Experimentally, Cd12Ge17B8O58 (P-4) has a = 14.928, c = 4.697 Å (293 K, diffraction). At the DFT (PBE) level, Cd12Ge17B8O58 [P-4, no. 81] shows an a of 15.159 Å and a length of lattice vector c of 4.776 Å.
Experimentally, GaPtMn (P63/mmc) has a net moment of 1.1 μB/atom (saturated by a field of about 0.5 T along c, from 2 to 50 K, by magnetometry, on a single crystal). At the MS2 level, Ni2In-type GaPtMn (remark: in its own antiferromagnetic order) shows a net spin moment of 0.00 Bohr magnetons per atom.
Experiment gives Ca(OH)2 (P-3m1) a volume of 10.96 Å³/atom (diffraction). According to B3LYP, slaked lime (Ca(OH)2) [P-3m1, no. 164] has a V/N of 11.6 Å3/atom.
Measurements on CdFe2O4 (Fd-3m) find a formation enthalpy of -1069.8 kJ/mol. According to BEEF-vdW, spinel cadmium ferrite has a formation energy per atom of -1.20 eV atom⁻¹.
In experiments on LaRhO3 (Pnma), the band gap is 1.35 eV. At the r2SCAN+D3 level, lanthanum rhodate (LaRhO3) [Pnma, no. 62] shows a calculated minimum vertical gap between the valence and conduction bands of 0.86 eV.
Measurements on Cd4P2I3 (Pbca) find a = 12.654, b = 12.89, c = 12.725 Å (diffraction, on the paper's own axes). According to vdW-DF-cx, Cd4P2I3 [Pbca, no. 61] has an a of 12.540 Å, a unit-cell parameter b of 12.899 Å and a length of lattice vector c of 12.640 Å.
As measured, AgInTe2 (I-42d) has a band gap of 0.99 eV (300 K, indirect, absorption). At the B3LYP level, chalcopyrite silver indium telluride shows a calculated band-gap energy of 1.03 eV.
According to vdW-DF-cx, dhcp La [P63/mmc] has a spin moment per La atom of 0.00 μ_B.
At the HSE06+D3 level, red bronze Mo3KO9 shows a formation energy per atom of -1.92 eV atom⁻¹.
At the DFT (PBEsol) level, rock-salt CrN [Fm-3m] (remark: in its own antiferromagnetic order) shows a net spin moment of 0.00 Bohr magnetons per atom.
According to DFT (PBEsol), Ni3Ce7 [P6_3mc, no. 186] (remark: it relaxed far from the starting structure) has an a of 9.294 Å and a length of lattice vector c of 5.862 Å.
In experiments on PbTaSe2 (P-6m2), a = 3.447, c = 9.353 Å (295 K, powder X-ray diffraction). According to OFR2, PbTaSe2 [P-6m2] has an a of 3.434 Å and a length of lattice vector c of 9.314 Å.
According to r2SCAN meta-GGA, C15 V2Ta [Fd-3m, no. 227] has a cohesive energy per atom of 5.89 eV atom⁻¹.
As measured, TaC (Fm-3m) has a volume of 11.04 Å³/atom (diffraction). According to HSE06 hybrid DFT, rock-salt TaC [Fm-3m] has a V/N of 11.0 Å3/atom.
In experiments on YS (Fm-3m), the volume is 20.65 Å³/atom (diffraction). According to HSE06+D3, rock-salt yttrium monosulfide has a V/N of 20.0 Å3/atom.
As measured, ZnAl2O4 (Fd-3m) has a = 8.062 Å (spinel). At the HSE06 hybrid DFT level, zinc aluminate spinel [Fd-3m, no. 227] shows an a of 8.083 Å.
In the lab, YbB6 (Pm-3m) shows a band gap of 0.32 eV (cubic hexaboride (CsCl-type arrangement), single crystal, 30 K, ARPES with K-dosing and non-parabolic dispersion fits). At the PBE0 level, ytterbium hexaboride (YbB6) [Pm-3m, no. 221] shows a calculated minimum vertical gap between the valence and conduction bands of 0.51 eV.
Experiment gives RbI (Fm-3m) a zone-centre TO phonon of 75 cm⁻¹ (infrared reflectivity oscillator fit). According to LAK, rock-salt rubidium iodide [Fm-3m, no. 225] has a zone-center TO phonon frequency of 82.3 cm⁻¹.
According to BLYP, titanium silicocarbide (Ti3SiC2) [P6_3/mmc, no. 194] has a net spin moment of 0.00 Bohr magnetons per atom.
When CuAlSe2 (I-42d) is measured, the volume is 21.54 Å³/atom (diffraction). According to LAK, chalcopyrite CuAlSe2 [I-42d] has a V/N of 22.5 Å3/atom.
Experimentally, Ni5Pr (P6/mmm) has a volume of 14.12 Å³/atom (diffraction). According to r2SCAN meta-GGA, Ni5Pr [P6/mmm, no. 191] has a V/N of 13.9 Å3/atom.
As measured, SnSr2Se5 (P21212) has a volume of 26.77 Å³/atom (293 K, diffraction). According to DFT (PBEsol), SnSr2Se5 [P2_12_12, no. 18] has a V/N of 26.3 Å3/atom.
In the lab, CuGaO2 (R-3m) shows a volume of 11.32 Å³/atom (diffraction). According to B3LYP, delafossite copper gallium oxide [R-3m, no. 166] has a V/N of 11.3 Å3/atom.
When Hg2Pt (P4/mmm) is measured, the volume is 21.33 Å³/atom (diffraction). At the DFT-LDA level, Hg2Pt [P4/mmm, no. 123] shows a V/N of 21.1 Å3/atom.